Crystal & Space group & Case & Theory & Remark & Result & experiment \\
\hline
chalcopyrite-type zinc tin diphosphide & - & (100) in-plane biaxial strain of +2.4%, no out-of-plane cell relaxation & PET-OMAD-S+D3(BJ) (machine-learned potential) & - & strain energy per atom 12.28 meV atom⁻¹; mean in-plane stress σ_∥ (positive = tensile) 3.601 GPa & - \\
monoclinic strontium acetylide & - & - & PET-OMAD-S+D3(BJ) (machine-learned potential) & without LO-TO splitting & highest-frequency Γ mode without LO–TO splitting 1871 cm⁻¹ & SrC2 (I4/mmm): highest zone-centre phonon 1847 cm⁻¹ (powder, Raman) \\
4H-SiC & P63mc & - & GW (G₀W₀@PBEsol) & - & calculated energy band gap 3.08 eV & band gap 3.25 eV (4H, 300 K) \\
delafossite PdCoO2 & - & uniaxially strained by -3% along [1-100] & DFT (PBE) & doubtful & near-Fermi-level density of states (DOS, window half-width ≈ 0.2 eV) 0.195 states/eV per atom & - \\
tetragonal hafnium(IV) oxide & - & uniaxially strained by +1% along [001] & GW (G₀W₀@PBE) & - & calculated E_g (direct) 6.191 eV & unstrained HfO2 (phase not stated): smallest direct gap 5.9 eV \\
CsCl-type MgY & - & - & DFT (PBEsol) & - & volume 26.5 Å3/atom & volume 27.37 Å³/atom (diffraction) \\
MgReAs2 & R3m & - & PET-OMAD-S (machine-learned potential) & - & volume 23.3 Å3/atom & - \\
SrCoSeO2 & No. 123 & - & DFT (PBE) & - & volume 15.9 Å3/atom & - \\
SnS (stannous sulfide) & - & 2D sheet & r2SCAN meta-GGA & - & average nearest-neighbor distance 2.576 angstrom; z_max − z_min of the atomic positions 2.938 angstrom; unit cell dimension a 3.942 angstrom; b-axis length 4.498 angstrom; mean Sn-site bond distance (CN = 3) 2.629 angstrom & - \\
PtCo2Al6 & No. 123 & P = 4 GPa & DFT (PBE) & - & volume 15.4 Å3/atom & - \\
Ge2Sc2Te5 & No. 164 & - & rev-vdW-DF2 & - & direction-averaged hole mass m_h (harmonic mean) 0.636 mₑ & - \\
HAlSe2 & No. 62 & - & MS2 & doubtful: it includes the strain energy of another functional's geometry & E_f -0.56 eV per atom & - \\